DFT-r2SCAN gives V6Mo3ZnRu2 [Immm] (remark: without LO-TO splitting) a top optical phonon of 316 cm-1.
PET-OMat-S (machine-learned potential) gives Zr3IrRhNiAl3 [P-6, no. 174] (remark: without LO-TO splitting) a top optical phonon of 305 cm-1.
r2SCAN+D3(BJ) gives NSe2O [P-1] (remark: without LO-TO splitting) a top optical phonon of 858 cm-1.
DFT-HSE06 gives zinc-blende BAs (under biaxial strain of +2% in the (110) plane, other dimensions fixed) (remark: without LO-TO splitting) a top optical phonon of 703 cm-1. In the lab, unstrained BAs (zinc blende, F-43m) shows a highest zone-centre phonon of 697.7 cm⁻¹ (single crystal, Raman spectroscopy).
MACE-MPA-0 (machine-learned potential) gives W3S8O [Cmmm, no. 65] (P = 2 GPa) (remark: without LO-TO splitting) a top optical phonon of 452 cm-1.
PET-OMAD-S (machine-learned potential) predicts that Mg6Si2N [Fm-3m, no. 225] (remark: without LO-TO splitting) has a top optical phonon of 547 cm-1.
DFT-PBEsol predicts that KGeTaO5 [C2/c, no. 15] (remark: without LO-TO splitting) has a top optical phonon of 928 cm-1.
DFT-HSE06 predicts that In3Al2P3As2 [R3m, no. 160] (P = 6 GPa) (remark: without LO-TO splitting) has a top optical phonon of 478 cm-1.
optB88-vdW predicts that Rb2SeBr4 [I4/mmm, no. 139] (remark: without LO-TO splitting) has a top optical phonon of 167 cm-1.
DFT-r2SCAN predicts that magnesite (MgCO3) [R-3c] (-4.5% uniaxial strain along [1-100]) (remark: without LO-TO splitting) has a top optical phonon of 1483 cm-1. Experimentally, unstrained MgCO3 (R-3c) has a highest zone-centre phonon of 1446 cm⁻¹ (single crystal, Raman).
PET-MAD-S 1.6 (machine-learned potential) gives Ag2GeSeTe2 [Cmc2_1, no. 36] (remark: without LO-TO splitting) a top optical phonon of 229 cm-1.
SevenNet-0 (machine-learned potential) gives PdGaO2 [R-3m, no. 166] (remark: without LO-TO splitting) a top optical phonon of 637 cm-1.
AM05 gives Li3PO4 [I-42m, no. 121] (remark: without LO-TO splitting) a top optical phonon of 975 cm-1. Experiment gives Li3PO4 (Pnma) a highest zone-centre phonon of 1153 cm⁻¹ (powder, infrared absorption).
PET-MAD-S 1.6+D3(BJ) (machine-learned potential) gives NaGeSb [P3m1, no. 156] (remark: without LO-TO splitting) a top optical phonon of 220 cm-1.
DFT-r2SCAN gives GaAlB2As4 [Amm2, no. 38] (remark: without LO-TO splitting) a top optical phonon of 613 cm-1.
DFT-PBEsol predicts that HgZnSSe [P3m1, no. 156] (+1% equibiaxial strain in (0001)) (remark: without LO-TO splitting) has a top optical phonon of 269 cm-1.